First-principles data

| Compound | Symmetry | System | Functional | Remark | Result | experimental value |
|---|---|---|---|---|---|---|
| SnPdAuIn | P3m1, trigonal | (11-20) surface plane, 6.3 Å film | GGA-PBEsol | - | surface energy γ 0.9 J m⁻² | - |
| Cu2SrSb2 | P4/nmm, tetragonal | (100) surface plane, 9.0 Å film | r²SCAN+D4 | - | electron work function 4.1 eV | - |
| MgCuSe2 | Pmn21 | (100) surface, 4.0 Å film | GGA-PBEsol | - | mean nearest-neighbour (NN) spacing 2.342 Å; z_max − z_min of the slab's atomic positions 2.353 Å; shortest interatomic distance 2.262 Å | - |
| Mo2WS6 | Cm, monoclinic | 2D slab, 2 layers | HSE06@PBE | - | calculated lowest direct band-gap energy E_dir 2.199 eV | - |
| NbVO4 | I41md, tetragonal | neutral Nb vacancy defect (Va(Nb)), 36-atom cell | HSE | - | total magnetic moment per cell 7 μ_B; maximum site-projected spin moment 1.514 μ_B | - |
| Ir6YLuBC3 | P-6m2, hexagonal | - | RPBE | doubtful: the cell and its end members may not have kept one structure | ΔH_mix relative to LuYIr6B4 (P6/mmm) and LuYIr6C4 (P6/mmm) -4.416 meV atom⁻¹ | - |
| SnSi2N4 | P21/m, monoclinic | (010) surface plane, 6.1 Å film | r²SCAN | - | calculated lowest direct band-gap energy E_dir 0.974 eV | - |
| beta-Ge3N4 | P63/m, hexagonal | - | GGA-PBEsol | - | volume 12 Å3/atom | - |
| AlGa4As5 | Imm2, orthorhombic | (100) surface plane, 8.1 Å film | r²SCAN+D3(BJ) | - | E_vac − E_CBM 4.0 eV | - |
| AgSrSeF | P4/nmm, tetragonal | - | GLLB-SC | - | calculated lowest direct band-gap energy E_dir 2.373 eV | - |
| AlIn4AsP4 | Cm, monoclinic | neutral antisite Al on the P sublattice (AlP) (site 1 of 4), 30-atom cell | r²SCAN | - | mean outward relaxation of the nearest neighbours around the defect 0.113 Å; maximum host-atom displacement 0.150 Å | - |
| orthorhombic SiP | Cmc21 | sheet, 1 layer | LAK | - | calculated lowest direct band-gap energy E_dir 2.499 eV | bulk SiP (Cmc21): band gap 1.71 eV |